Calculated properties

When anatase HfO2 in I41/amd is calculated with PBE, the average volume per atom is 14.3 Å3/atom. As measured, HfO2 (P21/c) has a volume of 11.53 Å³/atom (diffraction). When In₂Sn₂O₇ in Fd-3m, #227 is calculated with r²SCAN, the ρ_calc is 7.175 g/cm^3, the average nearest-neighbour interatomic distance is 2.085 Å, the a-axis lattice constant is 10.23 Å and the avg. NN distance at the Sn site (6 neighbors) is 2.036 Å.